Formula  Symmetry  Case  Functional  Average volume per atom [Å3/atom]  observed
BiTe  Fm-3m  +1.5% biaxial strain in the (110) plane  PBE  34.7  unstrained BiTe (Fm-3m): volume = 33.85 Å³/atom (diffraction)
In₂O₃  Pnma  -  PBE  12.7  In2O3 (R-3c): volume = 12.61 Å³/atom (diffraction)